Computed values

crystal & space group & functional & volume [Å³ per atom] & experiment \\
\hline
Au₂Ag₁₂In₅ & C2/m & r2SCAN & 19.2 & - \\
Ni₃C & P6₃22 & PBEsol & 9.5 & - \\
Ba₂SI₂ & C2/m & rVV10 & 42.3 & - \\
ordered Si₀.₅Ge₀.₅ & Fmmm & r²SCAN+SOC & 22.6 & - \\
Ta2Ti3Nb4 & Fmmm & r²SCAN+D3(BJ) & 17.4 & - \\
MoSiC₂ & R3m & PBEsol & 11.5 & - \\
Sc₃Mn₂IrGe₃ & Amm2 & r2SCAN & 17.0 & - \\
Na₂SrO₂ & P3̄m1 & r2SCAN & 15.0 & - \\
Sc₆SnPbS & P3m1 & PBEsol & 21.5 & - \\
Ti₄Ni₂P₃ & Amm2 & PBEsol & 12.8 & - \\
YAl₂In₃Te₆ & C2/m & mBEEF & 30.8 & - \\
SrPdSi₃ & I4mm & PBEsol & 18.2 & - \\
RbKSrCr₂O₈ & R3m & HSE06 & 15.8 & - \\
MgCd₂O₃ & Cmc2₁ & HSE06 & 14.6 & - \\
NiAs-type NiTe & P6₃/mmc & r2SCAN & 18.2 & volume = 18.45 Å³/atom (diffraction) \\
Ba₂Rh & P3̄m1 & PBEsol & 40.9 & - \\
spinel Sc₂CdS₄ & - & PBEsol & 21.7 & - \\
Ca₃InN₃ & Cmcm & PBEsol & 16.7 & - \\
HfTiSn & P6̄2m & PBEsol & 19.9 & - \\
TiPtCoCu & P2₁/m & HSE06 & 13.1 & - \\
AuZnPd2In2 & Cm & PBEsol & 16.8 & - \\
ZrTaC & C2/m & r²SCAN+SOC & 15.4 & - \\
KBiSeTe & R3m & GAM & 36.5 & - \\
CdVO₃ & Pnma & r2SCAN & 13.4 & volume = 13.39 Å³/atom (diffraction) \\
Zr₃Ti₂NbSn₂Pb & Amm2 & PBEsol & 20.7 & - \\
Ba₂Cu₄Zn₅ & C2/m & PET-OMat-S (machine-learned potential) & 21.2 & - \\
AgAlSTe & Cc & r2SCAN & 25.6 & - \\
RbNdO₂ & R3̄m & MS-B86bl & 19.2 & volume = 18.70 Å³/atom (diffraction) \\
Y3Cu2Ag & P4/mmm & WC & 20.8 & - \\
HfTiO & P2/m & PBEsol & 13.5 & - \\
La₃Ni₄Si₂ & C2/m & r²SCAN+rVV10 & 19.4 & - \\
TiTa₄Mn₅ & P4/mmm & PET-OMat-S (machine-learned potential) & 14.1 & - \\